Computed values

DFT (r2SCAN) predicts that CsMnAu$_4$Ga$_3$ intermetallic (P1) has a net spin moment of 0.00 μB/atom.
DFT (r2SCAN) gives the sodium silver oxide NaAgO$_2$ (C2/m) a density ρ of 5.20 g/cc.
DFT (r2SCAN) gives RuTe2 (Pa-3) a mean atomic volume of 22.3 Å^3/atom. Experiment gives it a volume of 21.75 Å³/atom (diffraction).
DFT (r2SCAN) gives the platinum aluminum silicide Pt$_6$Al$_2$Si (P$\bar{6}$2m) an incompressibility of 218 GPa.
DFT (r2SCAN) predicts that NaLuP$_2$S$_6$ (P$\bar{1}$) has a density ρ of 3.37 g/cc, an energy above the lowest-energy combination of other phases of -26 meV atom⁻¹ and a cohesive energy of 4.04 eV per atom.
DFT-PBE predicts that vacancy-ordered double perovskite Rb$_2$ZrCl$_6$ (Fm$\bar{3}$m) has an E$_{form}$ of -2.02 eV per atom.
hybrid DFT (HSE06) predicts that the potassium chromium sulfide KCrS$_2$ (R$\bar{3}$m) has a theoretical band gap E$_g$ of 2.50 eV.
DFT (r2SCAN) predicts that NaCu6As3 (Cm) has an E$_{form}$ of -0.12 eV per atom.